DFT results

Sr₈PtBi₅ (#82), neutral interstitial Pt, 28 atoms per supercell, pure elements as reference
functional: SevenNet-l3i5 (machine-learned potential)
formation enthalpy: -0.48 eV

Sr₂NiRu₃Ge₄ (#21)
functional: DFT-HSE06
remark: doubtful: the cell and its end members may not have kept one structure
ΔH_mix relative to SrRu₂Ge₂ (I4/mmm) and SrNi₂Ge₂ (I4/mmm): -7.249 meV/atom

Pt₇Cu (#225), In dopant on a Cu site, 1 in every 4 substituted
functional: DFT-r2SCAN
electronic density of states near the Fermi level (within about 0.4 eV): 1.051 states/eV per atom

Ba₂Pd₄AuSn₃ (#21)
functional: DFT-PBEsol
lattice constant a: 6.571 Å
b lattice parameter: 6.577 Å
c: 10.78 Å

Sr₂SnO₄ (#64), Na dopant on a Sr site, 1 in every 8 substituted
functional: HISS
calculated widest band gap in the vicinity of the Fermi level: 3.589 eV
calculated occupied-unoccupied gap: 1.677 eV
total spin moment per cell: 1 μ_B
maximum spin magnetic moment on a single atom: 0.818 μ_B
measured: undoped Sr2SnO4 (Cmce): optical gap = 4.6 eV (roughly, at an unstated temperature, by optical absorption)

FeCo2Pt (P4/mmm), neutral Co-on-Pt antisite, 32-atom cell
functional: DFT-PBEsol
electronic density of states near the Fermi level (within about 0.4 eV): 1.075 states/eV per atom
spin polarization around the Fermi energy: -41.29 %
total spin moment per cell: 52.1 μ_B
maximum spin magnetic moment on a single atom: 2.777 μ_B

BaMg₃La₂ (110) surface (#123), slab thickness = 11.3 Å
functional: PET-MAD-S 1.6 (machine-learned potential)
γ_surf: 0.63 J/m2

wolframite-type MgMoO4 (P2/c), Cd substituting for Mo, 1 in 4
functional: DFT-r2SCAN
total spin moment per cell: 4 μ_B
maximum spin magnetic moment on a single atom: 0.895 μ_B

CoPTe (P21/c), (010) surface, 11.5 Å film
functional: DFT-r2SCAN
mean nearest-neighbour distance: 2.283 Å
film thickness measured between the outermost atomic centers: 10.52 Å
shortest interatomic distance: 2.096 Å

W₂As₃ (#12), Li dopant on a W site (6-fold site), 1 in every 12 substituted
functional: HSE03
electronic density of states near the Fermi level (within about 0.4 eV): 0.287 states/eV per atom

Fe₂AgS₃ (#64), Bi dopant on a S site (4-fold site), 1 in every 12 substituted
functional: DFT-PBEsol
remark: doubtful: it relaxed to a cell whose proportions differ from the given one's by over 8%
electronic density of states near the Fermi level (within about 0.4 eV): 0.740 states/eV per atom
spin polarization around the Fermi energy: -4.29 %
total spin moment per cell: 0.904 μ_B
maximum spin magnetic moment on a single atom: 0.494 μ_B

La6As3TeSe2 (P-1), Cl substituting for Se, 1 in 6
functional: MACE-MPA-0 (machine-learned potential)
substitution energy E_sub: 0.47 eV

TlCdCrCl6 (P312), neutral Cl interstitial, 27-atom cell, from the pure elements
functional: DFT-r2SCAN
remark: doubtful: the cell, or its vacuum, may be too small for this result
formation enthalpy: 1.06 eV

PtIn2 (Fm-3m), W substituting for Pt, 1 in 8
functional: DFT-r2SCAN
electronic density of states near the Fermi level (within about 0.4 eV): 0.433 states/eV per atom

HfFeIr₂Ni₂Ga₂ (#115)
functional: DFT-PBEsol
magnetization M: 0.30 μB per atom

Mn5Si3-type Ti₅Si₃, Ag dopant on a Si site, 1 in every 12 substituted
functional: DFT-r2SCAN
electronic density of states near the Fermi level (within about 0.4 eV): 0.701 states/eV per atom

Ti₃Pd₃Ge₂Si (10-10) surface (#189), slab thickness = 22.6 Å
functional: DFT-PBEsol
γ_surf: 2.24 J/m2

Mg₃PtPd₂Zn₃ (#189), Sn dopant on a Zn site, 1 in every 9 substituted
functional: BEEF-vdW
remark: doubtful: it includes the strain energy of another functional's geometry
substitution energy E_sub: 0.10 eV

PbTe₃ (#129), P dopant on a Te site (next to 6 Te), 1 in every 24 substituted
functional: r2SCAN+rVV10+SOC
remark: doubtful: it includes the strain energy of another functional's geometry
substitution energy E_sub: 0.87 eV

Hf2Ni4ZnAl (P-3m1), Sn substituting for Al, 1 in 4
functional: DFT-PBEsol
lattice constant a: 4.067 Å
c: 7.890 Å
mean dopant–neighbour distance over the 6 closest atoms: 2.511 Å
relative change in volume per atom: 1.309 %

Ca₂Cu₄GeAs₃ (#115)
functional: SCAN+rVV10
electronic density of states near the Fermi level (within about 0.4 eV): 0.275 states/eV per atom

YScGa (#129)
functional: GAM
electronic density of states near the Fermi level (within about 0.4 eV): 1.340 states/eV per atom

RuInI₆ (#5), 2D slab, thickness of 2 layers
functional: BEEF-vdW
magnetization M: 0.12 μB per atom

Rh₄ZnGe₂ (#123), In dopant on a Zn site, 1 in every 4 substituted
functional: SevenNet-l3i5 (machine-learned potential)
substitution energy E_sub: 1.04 eV

BaAu₂SnS₄ (010) surface (#23), slab thickness = 11.5 Å
functional: r2SCAN+SOC
remark: doubtful: it includes the strain energy of another functional's geometry
γ_surf: 0.15 J/m2

Pd₇Ge (#225), Sn dopant on a Ge site, 1 in every 4 substituted
functional: DFT-r2SCAN
lattice constant a: 7.837 Å
mean dopant–neighbour distance over the 12 closest atoms: 2.810 Å
relative change in volume per atom: 1.036 %

BaCuSeF (P4/nmm)
functional: DFT-r2SCAN
heat of formation: -2.25 eV/atom

RuIrCuAl (110) surface (#99), slab thickness = 8.1 Å
functional: DFT-r2SCAN
work function Φ: 4.89 eV

Ca₂Rh₃Pt (#166), Ba dopant on a Ca site, 1 in every 8 substituted
functional: DFT-HSE06
substitution energy E_sub: 1.04 eV

BeZnS2 (P-4m2)
functional: HLE16
calculated widest band gap in the vicinity of the Fermi level: 4.717 eV
calculated occupied-unoccupied gap: 4.717 eV

Mg₄Nb₄FeRu₃Ni₄ (#215)
functional: PET-OMat-S (machine-learned potential)
incompressibility: 157 GPa

FeCo₂Al₃ (110) surface (#123), slab thickness = 4.0 Å
functional: DFT-PBEsol
mean nearest-neighbour distance: 2.423 Å
film thickness measured between the outermost atomic centers: 2.485 Å
shortest interatomic distance: 2.410 Å